First-principles data

When barium samarium tantalate (C2/m, monoclinic) is calculated with r2SCAN, the formation energy from the elements is -3.4 eV atom⁻¹. When LiPtCuSi (F-43m) is calculated with r2SCAN, the formation energy from the elements is -0.5 eV atom⁻¹. When TeS (P3$_2$21, trigonal) is calculated with r2SCAN, the formation energy from the elements is 0.1 eV atom⁻¹. When TiNbCN (R3m, rhombohedral) is calculated with r2SCAN, the formation energy from the elements is -1.2 eV atom⁻¹. When LaCu2In (Fm-3m) is calculated with r2SCAN+rVV10, the formation energy from the elements is -0.3 eV atom⁻¹. We ran r2SCAN on the Sc-Zr-Ni-Cu compound Sc$_2$Zr$_{12}$Ni$_{10}$Cu$_{41}$ (P-6, hexagonal) and found that its formation energy from the elements is -0.2 eV atom⁻¹. When the Re-Al compound Re$_2$Al (I4/mmm, tetragonal) is calculated with r2SCAN+rVV10, the formation energy from the elements is -0.3 eV atom⁻¹. When VMoO$_5$(OH) (Cm, monoclinic) is calculated with r2SCAN, the formation energy from the elements is -2.0 eV atom⁻¹. When HgW$_2$AsS$_3$ (P-6m2, hexagonal) is calculated with HSE06, the formation energy from the elements is -0.6 eV atom⁻¹. When Zr$_6$N (zirconium nitride) (R-3, rhombohedral) is calculated with r2SCAN, the formation energy from the elements is -0.6 eV atom⁻¹. We ran r2SCAN on CdAl2O4 (I-4) and found that its formation energy from the elements is -2.7 eV atom⁻¹. Experiment gives CdAl2O4 (Fd-3m) a formation enthalpy of -1917 kJ/mol (298 K, Kubaschewski's thermochemical tables). When MgRhSi (Pnma) is calculated with r2SCAN, the formation energy from the elements is -0.7 eV atom⁻¹. We ran r2SCAN on magnesium monohydride (P-3m1, trigonal) and found that its formation energy from the elements is 0.0 eV atom⁻¹. We ran r2SCAN+rVV10 on LiAgTe (P63mc) and found that its formation energy from the elements is -0.6 eV atom⁻¹. When magnesium imide (P4/nmm, tetragonal) is calculated with r2SCAN, the formation energy from the elements is -0.7 eV atom⁻¹. We ran r2SCAN+rVV10 on the Sr-La-Au-Pb compound SrLaAuPb (F-43m, cubic) and found that its formation energy from the elements is -0.8 eV atom⁻¹. When K$_2$PbS$_2$ (potassium lead sulfide) (P-3m1, trigonal) is calculated with r2SCAN+rVV10, the formation energy from the elements is -0.9 eV atom⁻¹. We ran HSE06 on Tl2TeO3 (P3) and found that its formation energy from the elements is -0.8 eV atom⁻¹. We ran r2SCAN on the Ta-In compound TaIn$_3$ (I4/mmm, tetragonal) and found that its formation energy from the elements is 0.2 eV atom⁻¹. When NaF (Cmme) is calculated with r2SCAN+rVV10, the formation energy from the elements is -2.9 eV atom⁻¹. Experimentally, NaF (villiaumite, Fm-3m) has a formation enthalpy of -137.1 kcal/mol. When Li$_2$BeZnSb$_2$ (lithium beryllium zinc antimonide) (P-4m2, tetragonal) is calculated with r2SCAN+rVV10, the formation energy from the elements is -0.4 eV atom⁻¹. We ran r2SCAN+rVV10 on Lu5Pd2Bi (I4/mcm) and found that its formation energy from the elements is -0.7 eV atom⁻¹. We ran r2SCAN on Ac3RhIr2Sn3 (P-62m) and found that its formation energy from the elements is -0.8 eV atom⁻¹. When LuCo$_2$Ge$_2$ (lutetium cobalt germanide) (I4/mmm, tetragonal) is calculated with r2SCAN, the formation energy from the elements is -0.5 eV atom⁻¹. We ran r2SCAN on LiTi3Ir2Ga3 (P-62m) and found that its formation energy from the elements is -0.7 eV atom⁻¹. When the Ba-Ca-Ga compound Ba$_2$CaGa (Cmmm, orthorhombic) is calculated with r2SCAN, the formation energy from the elements is -0.2 eV atom⁻¹. We ran r2SCAN on Zr5C3S (P63mc) and found that its formation energy from the elements is -1.2 eV atom⁻¹. We ran r2SCAN+rVV10 on CsTaB6O12 (P-31c) and found that its formation energy from the elements is -2.7 eV atom⁻¹. When parapierrotite (TlSb$_5$S$_8$) is calculated with r2SCAN+rVV10, the formation energy from the elements is -0.3 eV atom⁻¹. When K$_2$Cd$_2$SnSb (potassium cadmium tin antimonide) (P-6m2, hexagonal) is calculated with r2SCAN, the formation energy from the elements is -0.3 eV atom⁻¹. When ZrAsS (Immm) is calculated with r2SCAN, the formation energy from the elements is -1.4 eV atom⁻¹. We ran r2SCAN on L10 PdCd and found that its formation energy from the elements is -0.5 eV atom⁻¹.